DFT results

Cu2ZnGeTe4 (I-4) (+2% uniaxial strain along [100], other dimensions held) was studied in PBEsol, where its elastic strain energy equals 2.525 meV per atom and its uniaxial stress σ (positive in tension) equals 1.513 GPa.

Within B3LYP, MnS (I4̄m2, No. 119) is found to have a net spin moment of 0.0 μB per atom.

Within r2SCAN+SOC, SrHfN2 (P4/nmm) is found to have a calculated lowest direct bandgap of 1.899 eV.

Mg₄PbSe₅ (Imm2, No. 44) was studied in revM06, where its calculated bandgap equals 3.5 eV.

ordered In₀.₇₅Al₀.₂₅N (Pm, No. 6) was studied in HSE06, where its calculated bandgap equals 1.5 eV.

shcherbinaite (V₂O₅) was studied in MACE-MPA-0 (machine-learned potential) (remark: doubtful: it relaxed to a cell whose proportions differ from the given one's by over 8%), where its lowest ω_opt(Γ) (< 0 if imaginary) equals 59.14 cm-1.

W₂MoHf₃N₆ (R32, No. 155) was studied in AM05 (remark: doubtful: it includes the strain energy of another functional's geometry), where its mixing energy relative to HfWN₂ and HfMoN₂ in the P6̄m2 structure equals -2.847 meV per atom.

Within AM05, TaKO₃ (Pm3̄m, No. 221) is found to have a cell volume per atom of 13 Å3/atom. In the lab, it shows a volume of 12.69 Å³/atom (298 K, diffraction).

Within HSE06, Hf2WAg (P4/mmm) is found to have a calculated bandgap of 0.0 eV.

Within HSE06, ZnCu₃Ag₂ (P4/mmm, No. 123) is found to have a density of electronic states g(E) within roughly 0.2 eV on either side of the Fermi level of 0.249 states/eV per atom.

Within r2SCAN+D3(BJ), Bi₃AsSe₆ (R3m, No. 160) (+1% isotropic strain within the (0001) plane) is found to have an out-of-plane strain normal to (0001) of -1.079 %.

Within HSE06, ScLu₃S₈ (P1, No. 1) is found to have a calculated bandgap of 2.7 eV.